Calculations on molybdenum vanadium sulfide (Mo₃VS₈) (P6̄m2) (pressure: 3 GPa) with SOGGA11 yield a net magnetization of 0.03 Bohr magnetons per atom.

With LAK, we obtain for MgHgSeTe (Pmm2) a volume per atom of 32.4 Å³/atom.

With HSE06, we obtain for SrHOI (P6₃mc) a calculated minimum vertical band gap of 4.593 eV and a hole conductivity effective mass (directional harmonic mean) of 0.847 m0.

With HSE03, we obtain for barium zirconium titanium oxide (Ba₄Zr₃TiO₁₂) (P4/mmm) (pressure: 4 GPa) a calculated electronic band gap of 3.00 eV.

Calculations on Tl2Ti2O7 (C2/m) with HSE06 yield a calculated minimum vertical band gap of 3.315 eV.

With HSE06, we obtain for the Ba-Ag-In-Sn compound Ba₂Ag₄InSn₃ (P4̄m2) a mean density of states in a window of roughly ±0.2 eV centred on E_F of 0.411 states/eV per atom, a G_VRH of 21.90 GPa, an E_VRH of 57.24 GPa, an elastic tensor component C11 of 85.38 GPa, an elastic tensor component C12 of 17.59 GPa and an elastic tensor component C13 of 41.22 GPa.

Experiment gives Sr2FeWO6 (P21/c) a volume of 12.57 Å³/atom (diffraction). Calculations on strontium iron tungstate (Fm3̄m) (ferromagnetic (111) planes stacked antiferromagnetically) with BEEF-vdW yield a volume per atom of 13.0 Å³/atom.

Calculations on Mn₃NP (Cmcm) (ferromagnetic) with LDA yield a calculated electronic band gap of 0.00 eV.

With PBEsol, we obtain for barium vanadium oxide (Ba₃V₂O₇) (I4/mmm) (ferromagnetic (110) planes stacked antiferromagnetically) (remark: doubtful: a label or description may not fit the structure that was computed) an energy relative to the solution obtained from ferromagnetic initial spins of -0.23 meV per V atom.

With r²SCAN, we obtain for the Ba-Co-Sn compound BaCoSn₃ (I4mm) ([110], [001] shear strain component = +3.6%) an average nearest-neighbor distance of 2.715 Å, a smallest first-neighbour distance of barium of 3.462 Å and a longest Ba–neighbour distance in the first coordination sphere of 3.922 Å.

With HSE06, we obtain for the Ta-Mn-Pd compound Ta₂MnPd₉ (I4/mmm) (-1.2% uniaxial strain parallel to [100]) (remark: not the ground state) a mean density of states in a window of roughly ±0.4 eV centred on E_F of 0.358 states/eV per atom, a spin polarisation near the Fermi level of 14.07 %, a highest spin moment of any atom of 4.555 μB and a σ_uniaxial (tensile > 0) of -3.313 GPa.

Calculations on cesium potassium zinc arsenide (CsKZn₂As₂) (P3̄m1) with r²SCAN yield a bulk modulus B_0 of 35 GPa.